First-principles data

[r²SCAN] KAsF₆ in R3̄, #148: dν/dP of the highest-wavenumber mode = 4.5 cm-1/GPa, −d ln ω_max/d ln V = 0.14, γ_min for phonon modes with ω ≥ 50 cm-1 = -0.01, elastic bulk modulus = 21 GPa
[r2SCAN+U] BiCo₂BP₂O₁₀ in P2₁/m, #11: atomic volume = 10.9 Å^3/atom; vs measured: volume = 10.92 Å³/atom (293 K, diffraction)